Benchmark for Mn2As2O7 (C2/m)

Curie-Weiss temperature: calculated: r2SCAN+U -26 K | lab: -28 K (by magnetic susceptibility)
Volume: calculated: r2SCAN+rVV10 12.46 Å³/atom; r2SCAN 12.61 Å³/atom; r2SCAN+U+rVV10 12.58 Å³/atom; r2SCAN+U 12.72 Å³/atom | lab: 12.57 Å³/atom (295 K, diffraction)